HSE06+D3 predicts that Y substituting for In (Y_{In}) (site 1 of 2) in ε-indium monoselenide (25% Y-doped) (remark: doubtful: the cells may differ in a second way, such as a distortion that only some of them made, so their differences needn't come from the stated change) has a computed widest gap in the density of states around EF of 1.208 eV and a computed energy of the lowest unoccupied state relative to the highest occupied state of 1.208 eV. Experiment gives undoped InSe (P-6m2) a band gap of 1.31 eV (4 K, near-band-edge photoluminescence peak).
M08-SO gives the neutral Se self-interstitial (Se_{i}) in ordered ZnS0.375Se0.5Te0.125 (space group Pm) (32 atoms per supercell) a computed widest gap in the density of states around EF of 3.804 eV and a computed energy of the lowest unoccupied state relative to the highest occupied state of 3.804 eV.